Simulation summary

DFT-PBEsol run on AuCu3-type YIn3 (Pm-3m) finished: bulk modulus = 63 GPa
DFT-PBE run on NbFeSb half-Heusler finished: lowest optical phonon at the zone centre (negative if imaginary) = 201.2 cm⁻¹
DFT-PBE run on CoNi₃Si₄ (Pm), at 8 GPa finished: density of states within about 0.2 eV of the Fermi level = 0.284 states/eV per atom
DFT-PBEsol run on Co₃NiGe₂ (Pm), +3% shear deformation between [100] and [010] finished: density of states within about 0.4 eV of the Fermi level = 0.944 states/eV per atom, spin polarisation near the Fermi level = -24.20 %, largest spin moment on one atom = 0.650 μB, energy relative to the unstrained cell = 2.769 meV/atom, shear stress = 2.607 GPa
DFT-PBEsol run on Ba3SnTa2O9 (P-3m1) finished: computed smallest direct gap = 1.456 eV
PET-OMat-S (machine-learned potential) run on ScGaAl2N4 (P4mm), -3% uniaxial strain along [100] finished: energy relative to the unstrained cell = 11.63 meV/atom, uniaxial stress, positive in tension = -13.08 GPa
DFT-r2SCAN run on TiTaNb₄N₆ (P3m1), +6.75% shear deformation between [0001] and [11̄00] finished: density of states within about 0.4 eV of the Fermi level = 0.258 states/eV per atom, energy relative to the unstrained cell = 28.11 meV/atom, shear stress = 11.24 GPa
PET-MAD-S 1.6 (machine-learned potential) run on Ga3NPAs (P3m1) finished: elastic constant C44 = 46.48 GPa, Poisson's ratio (Hill average) = 0.274, Vickers hardness (empirical estimate) = 7.442 GPa, longitudinal speed of sound in a polycrystal = 5.584 km/s, transverse speed of sound in a polycrystal = 3.117 km/s, elastic Debye temperature = 394.6 K
DFT (LDA) run on Ba₂F₂ClI (P4mm), +1% [110] uniaxial strain, lateral dimensions fixed finished: energy relative to the unstrained cell = 0.645 meV/atom, uniaxial stress, positive in tension = 0.815 GPa
rigid-ion Morse (force field) run on ScAlO₃ (Cm), biaxial ε∥ = +0.75%, (100) plane finished: volume = 11.2 Å³ per atom [lab value: unstrained ScAlO3 (Pnma): volume = 9.30 Å³/atom (293 K, diffraction)]
PET-OMAD-S (machine-learned potential) run on TlLi₃H₈N₄ (I4̄) (remark: without LO-TO splitting) finished: top optical phonon = 3396 cm⁻¹
DFT-PBEsol run on Ti₃VO₈ (C2/m), -1.5% [010] uniaxial strain finished: longest distance from Ti to its first shell of neighbours = 1.986 Å, mean transverse strain = 0.509 %
DFT-r2SCAN run on body-centered cubic W finished: density of states within about 0.2 eV of the Fermi level = 0.392 states/eV per atom, mean Fermi velocity = 8.519 10⁵ m/s, shear modulus (Hill average) = 160.4 GPa, Young's modulus (Hill average) = 412.4 GPa, elastic constant C11 = 552.0 GPa, elastic constant C12 = 204.4 GPa [lab value: shear modulus = 160 GPa (bcc, polycrystal), Young's modulus = 406 GPa (wire), C11 = 522.4 GPa (bcc, 298 K), C12 = 198 GPa (cubic, single crystal, 293 K)]
DFT-PBE run on LaNi2B (P6222) finished: largest spin moment on one atom = 0.000 μB
DFT-PBEsol run on InGaAsSb (Pmm2) finished: longest distance from In to its first shell of neighbours = 2.775 Å
PBE0 run on Ga3AsSb2 (I-4m2) finished: computed smallest direct gap = 1.290 eV
PBE+D3(BJ) run on SrSi₂ (P4₃32) (remark: doubtful: it includes the strain energy of another functional's geometry) finished: energy of formation = -0.41 eV per atom [lab value: SrSi2 (I41/amd): formation enthalpy = -120.9 kJ/mol (298 K, Knudsen effusion mass spectrometry and weight loss)]
PET-OMat-S (machine-learned potential) run on Mn₂OSe (P4̄m2) finished: lowest optical phonon at the zone centre (negative if imaginary) = 114.0 cm⁻¹
PBE+SOC run on Ga₂InBi₃ (P3̄m1) finished: density of states within about 0.2 eV of the Fermi level = 0.508 states/eV per atom
PET-OMat-S (machine-learned potential) run on Mg₂LaNi₉ (R3̄m) finished: energy of formation = -0.25 eV per atom
DFT-PBEsol run on purple plague (AuAl₂) (Fm3̄m), +1.6% [001] uniaxial strain, lateral dimensions fixed (remark: without LO-TO splitting) finished: top optical phonon = 263 cm⁻¹
PET-MAD-S 1.6 (machine-learned potential) run on wurtzite GaN (P63mc) finished: volume = 11.4 Å³ per atom [lab value: volume = 11.52 Å³/atom (diffraction)]
DFT-PBEsol run on zinc blende AlSb, +1.5% [001] uniaxial strain finished: static permittivity = 13.4 [lab value: unstrained AlSb (zincblende, F-43m): static permittivity = 11]
DFT-PBEsol run on VWGe₂Si₂ (P4/mmm), biaxial ε∥ = -2%, (001) plane finished: volume = 13.3 Å³ per atom